1. hexagonal Rb3Sb in P63/mmc: MACE-MPA-0 (machine-learned potential) lowest optical phonon at the zone centre (negative if imaginary) 27.58 cm⁻¹
2. SnSi4 in Cm, -2.4% biaxial strain in the (001) plane: DFT (PBEsol) volume 21.8 Å³/atom
3. MgHgNF in P3m1: DFT (PBE) elastic constant C44 23.32 GPa, Poisson's ratio (Hill average) 0.352, longitudinal speed of sound in a polycrystal 3.867 km/s, transverse speed of sound in a polycrystal 1.845 km/s, elastic Debye temperature 242.0 K
4. PbSrNb2O6 in P4/mmm: MACE-MPA-0 (machine-learned potential) volume 13.7 Å³/atom
5. TaReS3Te in P3m1: SevenNet-l3i5 (machine-learned potential) (remark: doubtful: it includes the strain energy of another functional's geometry) formation energy -0.44 eV/atom
6. InCu3O2 in P2, -1.2% uniaxial strain along [100]: WC computed band gap 0.00 eV
7. CoNiAl2 in P4/mmm: r2SCAN meta-GGA density of states within about 0.2 eV of the Fermi level 0.522 states/eV per atom, mean Fermi velocity 3.974 10⁵ m/s
8. ordered Na0.5Li0.5Ta0.5Nb0.5O3 in C2, -0.5% axial strain in the [001] direction: HSE06@PBE computed smallest direct gap 5.942 eV
9. Pb5S3Te2 in I4/mmm, +1.5% biaxial strain in the (110) plane: PET-MAD-S 1.6 (machine-learned potential) energy relative to the unstrained cell 4.883 meV/atom, mean in-plane stress, positive in tension 1.660 GPa
10. ordered TiNbSi1.25Ge0.75 in Pm, -0.75% axial strain in the [100] direction: DFT (PBEsol) lattice constant a 8.738 Å, lattice constant b 3.559 Å, lattice constant c 8.857 Å, density 6.241 g/cm³, mean distance to the nearest neighbour 2.570 Å, shortest distance from Ge to its first shell of neighbours 2.531 Å
11. L12 ScIn3: r2SCAN+SOC volume 22.7 Å³/atom; vs experiment: volume = 22.18 Å³/atom (diffraction)
12. In4GaAlP6 in Cm: DFT (PBE) (remark: doubtful: it includes the strain energy of another functional's geometry) formation energy -0.32 eV/atom